First-principles data

compound & symmetry & system & functional & remark & result & experimental value \\
\hline
hexagonal MoSi₂(0001) surface & - & t_film = 6.6 Å & PET-OMAD-S (machine-learned potential) & - & surface formation energy 2.02 J/m^2 & - \\
InCl(100) surface & Cmcm & t_film = 8.6 Å & DFT (r2SCAN) & - & E_vac − E_CBM 3.29 eV & - \\
Fe₂PtPd & Pmmm & - & PET-OMat-S (machine-learned potential) & without LO-TO splitting & top zone-centre optical mode 255 cm⁻¹ & - \\
MgTe(10-10) surface & P6₃mc & t_film = 7.9 Å & HSE06@PBE & - & theoretical smallest direct gap 2.913 eV & bulk MgTe (F-43m): band gap = 3.67 eV (2 K) \\
YN & - & (001) surface slab, thickness of about 7 Å, with substitution of the outermost Y by In & DFT (r2SCAN) & doubtful & workfunction 4.88 eV & - \\
Cs₄CaPbSn₂Br₁₂ & I4/mmm & - & DFT-PBE & - & ΔHf -1.53 eV/atom & - \\
Cs₂PdF₆(110) surface & Fm-3m & t_film = 9.5 Å & DFT (r2SCAN) & - & VBM depth below vacuum 7.59 eV & - \\
Tl₃Br₂I & P-6m2 & - & WC & - & electron effective mass m* 0.22 m0 & - \\
CaPd₂Ge₂ & I4/mmm & - & DFT (r2SCAN) & - & near-Fermi-level density of states (DOS, window half-width ≈ 0.4 eV) 0.497 states/eV per atom & - \\
Zn2Sn2GeO8 & C2/m & (100) surface, 10.4 Å film & DFT-PBEsol & - & VBM depth below vacuum 7.30 eV & - \\
SnGe3SSe3 & Pm & Ga substituting for Ge (next to 1 S and 2 Se), 1 in 12 & r2SCAN+rVV10 & - & lattice constant a 4.567 Å; unit cell dimension b 3.832 Å; c-axis length 10.93 Å; ⟨dNN⟩ (dopant site, 3-fold coordination) 2.463 Å; per-atom volume change ΔV/V0 0.102 % & - \\
Al₄N₃F₃ & C2 & - & DFT-PBEsol & - & speed of sound (shear waves, polycrystal) 5.171 km/s; Debye temperature derived from elastic moduli 801.0 K & - \\
B4 ZnO(10-10) surface & - & t_film = 11.2 Å & DFT-PBEsol & - & theoretical band-gap energy 0.86 eV & bulk ZnO (P63mc): band gap = 3.24 eV (powder, diffuse reflectance) \\
Ca4TeSe3 & Pm-3m & - & DFT-PBEsol & - & ΔHf -1.91 eV/atom & - \\
BP & I-4m2 & neutral P-on-B antisite, under +1.6% of biaxial strain in the (001) plane, 32-atom cell, P-rich & DFT-PBE & - & E_form 2.56 eV & - \\
C40 CrSi₂ & - & neutral chromium vacancy, supercell of 27 atoms & DFT-PBEsol & - & mean radial displacement of the defect's first coordination shell (positive outward) -0.032 Å; largest host-atom relaxation distance 0.079 Å & - \\
Ag₂Bi₂SeS₃ & R-3m & - & DFT-PBEsol & - & atomic volume 21.9 Å3/atom & - \\
ordered Sc₀.₈₇₅Al₀.₁₂₅N & Cmmm & neutral antisite aluminum on the scandium sublattice (site 3 of 3), supercell of 32 atoms & DFT-PBE & - & theoretical energy gap between occupied and unoccupied states 0.072 eV & - \\
In₅P₂AsSb₂(11-20) surface & R3m & t_film = 6.5 Å & HSEsol & - & theoretical band-gap energy 0.92 eV & - \\
Hf₂TiN₃ & C2/m & - & WC & - & atomic volume 10.9 Å3/atom & - \\
CdSbS₂Br & C2/m & - & DFT-PBE & - & average nearest-neighbor distance around Sb (CN = 5) 2.755 Å & - \\
MoPt & Pmma & - & DFT-PBE & - & atomic volume 15.4 Å3/atom & - \\
B20 CoSi(001) surface & - & t_film = 8.8 Å & DFT-PBE & doubtful: it includes the strain energy of another functional's geometry & surface formation energy 1.87 J/m^2 & - \\
In2PAs & I-42d & (110) surface, 8.6 Å film & DFT-PBE & - & surface formation energy 0.50 J/m^2 & - \\
WMoS₃Te & P3m1 & chlorine on the sulfur site (site 1 of 3), 1 of 12 replaced & PET-MAD-S 1.6+D3(BJ) (machine-learned potential) & - & substitutional energy 0.87 eV & - \\
anosovite-type Ta₃N₅(001) surface & - & t_film = 10.2 Å & DFT-PBEsol & - & theoretical band-gap energy 1.16 eV & - \\
CuGaO2 & Pna21 & (100) surface, 13.3 Å film & BLYP & - & VBM depth below vacuum 4.87 eV & - \\
YNbO₄(010) surface & P2/c & t_film = 10.8 Å & DFT-PBE & - & theoretical band-gap energy 3.19 eV & bulk YNbO4 (C2/c): band gap = 4.1 eV (powder, absorption edge and luminescence excitation) \\
hexagonal WSi₂ & P6₂22 & vanadium on the tungsten site, 1 of 9 replaced & PET-OMat-S (machine-learned potential) & - & substitutional energy -0.86 eV & - \\
AlBN₂(11-20) surface & P3m1 & t_film = 7.1 Å & LAK & - & theoretical smallest direct gap 2.840 eV & - \\
CaHCl & P63/mmc & Te substituting for Cl, 1 in 8 & DFT-PBEsol & - & theoretical largest Eg near the Fermi energy 3.013 eV; theoretical energy gap between occupied and unoccupied states 0.000 eV & - \\
InGa3As4 & P-4m2 & - & DFT (LDA) & - & lattice constant a 4.037 Å; c-axis length 11.47 Å; density ρ 5.540 g/cc; average nearest-neighbor distance 2.458 Å; average nearest-neighbor distance around In (CN = 4) 2.579 Å & - \\